DFT results

According to r²SCAN+rVV10, trigonal Cl6 Cr1 Na1 Tl2 (space group P3̄m1) has a largest spin moment on one atom of 2.808 μB. According to LDA, a (101̄0) slab of trigonal Cr1 I6 Li1 Rb2 (space group P3̄m1) (20.5 Å film) has a largest spin moment on one atom of 2.834 μB. At the HSE level, K2MnCl4Br2 (space group I4/mmm) shows a largest spin moment on one atom of 3.321 μB. According to r²SCAN+rVV10, a neutral Hᵢ center in tetragonal Br1 H4 P1 (space group P4/nmm) (48-atom cell) (remark: doubtful: differences from other cells or methods may come from unequal k-meshes, smearings or other settings) has a largest spin moment on one atom of 0.313 μB. According to MS0, a Cd_Ni center in rhombohedral Bi1 F6 Ni1 (space group R3̄) (1 in 4) (remark: doubtful: the cells may differ in a second way, such as a distortion that only some of them made, so their differences needn't come from the stated change) has a largest spin moment on one atom of 0.856 μB. At the LDA+U level, MgV2P2O10 (space group C2/m) shows a largest spin moment on one atom of 1.014 μB. At the HISS level, monoclinic S4 Sn1 V1 (space group P2/c) shows a largest spin moment on one atom of 1.070 μB. According to HISS, K2AuCoO4 (space group Amm2) has a largest spin moment on one atom of 1.782 μB. According to GAM, a (110) slab of tetragonal As1 Ni1 O4 (space group I4₁md) (13.2 Å film) has a largest spin moment on one atom of 0.834 μB. At the HSE level, a P_O center in B8 BaO (1 in 24) (remark: doubtful: two programs disagree under PBEsol) shows a largest spin moment on one atom of 0.640 μB. According to r²SCAN, a (111) slab of cubic Br6 K2 V1 (space group Fm3̄m) (17.6 Å film) has a largest spin moment on one atom of 1.179 μB. At the r²SCAN+SOC level, hexagonal Mn1 Se1 (space group P6₃mc) (remark: not the ground state) shows a largest spin moment on one atom of 4.499 μB and a largest orbital moment on one atom, in size of 0.004 μB. At the PBEsol+U level, a (100) slab of triclinic Ag1 O6 V2 (space group P1̄) (13.8 Å film) shows a largest spin moment on one atom of 0.394 μB. At the r²SCAN level, a neutral V_Se center in trigonal Mn1 Ni1 O8 Se2 (space group P3̄m1) (36-atom cell) (remark: not the ground state; doubtful: the result may have an error that comes from the set-up or the analysis) shows a largest spin moment on one atom of 3.312 μB. At the TASK level, triclinic Ni1 O2 Te1 (space group P1) shows a largest spin moment on one atom of 1.429 μB. In the lab, NiTiO3 (R-3) shows an ordered moment of 2.3 μB (for Ni, neutron diffraction). According to TASK, ilmenite-type NiTiO₃ (remark: not the ground state) has a largest spin moment on one atom of 1.681 μB. At the HSE12s level, a (112̄0) slab of trigonal I1 La1 Ni1 O6 (space group P312) (5.2 Å film) shows a largest spin moment on one atom of 0.962 μB. At the LDA+U level, a (010) slab of orthorhombic Cd1 F4 Ni1 (space group Cmmm) (10.4 Å film) shows a largest spin moment on one atom of 1.757 μB. As measured, Co (P63/mmc) has an ordered moment of 1.71 μB (powder, for Co). According to GGA-PBEsol, hcp Co has a largest spin moment on one atom of 1.639 μB. According to GGA-PBEsol, a (100) slab of tetragonal Ca1 Fe1 Ir1 P2 (space group I4̄m2) (3.9 Å film) (remark: doubtful: the cells may differ in a second way, such as a distortion that only some of them made, so their differences needn't come from the stated change) has a largest spin moment on one atom of 1.887 μB. According to GGA-PBEsol, triclinic Ag1 Cr3 O8 (space group P1̄) (remark: doubtful: it relaxed to a cell whose proportions differ from the given one's by over 8%) has a largest spin moment on one atom of 2.157 μB. At the GGA-PBEsol level, a neutral V_Mg center in orthorhombic Ge1 Mg2 O4 (space group Pbam) (28-atom cell) (remark: doubtful: this method may have relaxed the cell to another structure than the given one) shows a largest spin moment on one atom of 0.310 μB. At the GGA-PBEsol level, monoclinic Cl2 H4 O2 V1 (space group C2/m) (remark: not the ground state) shows a largest spin moment on one atom of 2.304 μB. At the SCAN level, a neutral V_Ba center in cubic Ba2 O6 Sn1 Ti1 (space group Fm3̄m) (30-atom cell) shows a largest spin moment on one atom of 0.141 μB. According to HSE, a 2D slab of Nb3 Te8 V1 (remark: not the ground state) has a largest spin moment on one atom of 2.372 μB. At the r²SCAN level, a Ge_O center in lime (CaO) (1 in 27) (remark: doubtful) shows a largest spin moment on one atom of 0.850 μB. At the r²SCAN level, a neutral Cd vacancy in CsGdCdSe3 (space group Cmcm) (36-atom cell) shows a largest spin moment on one atom of 7.013 μB. According to GGA-PBEsol, a (111) slab of cubic Cl6 Rb2 Re1 (space group Fm3̄m) (23.0 Å film) (remark: not the ground state) has a largest spin moment on one atom of 1.916 μB. According to r²SCAN, a neutral Caᵢ center in hexagonal Ba1 Ca3 Se4 (space group P6₃/mmc) (48-atom cell) has a largest spin moment on one atom of 0.084 μB. At the r²SCAN+rVV10 level, rhombohedral Fe1 La2 Li1 O6 (space group R3̄) (remark: not the ground state) shows a largest spin moment on one atom of 2.448 μB. At the GGA-PBEsol level, the (101) surface of Gd2O2Te (space group I4/mmm) (11.2 Å film) shows a largest spin moment on one atom of 6.773 μB. At the r²SCAN+D3(BJ)-ATM level, BaTi2HfO6 (space group Pmn21) shows a largest spin moment on one atom of 0.720 μB.